GW (G0W0 from PBE) gives InAlP₂ (P4̄m2) a calculated lowest direct band-gap energy E_dir of 2.442 eV. In the lab, In0.5Al0.5P (zincblende random alloy, F-43m) shows a smallest direct gap of 2.6 eV (film, low-temperature optical absorption).
MS2 predicts that Y₂GaAlN₄ (C2/m) (uniaxially strained by +1% along [010], zero transverse strain) has a calculated lowest direct band-gap energy E_dir of 1.957 eV.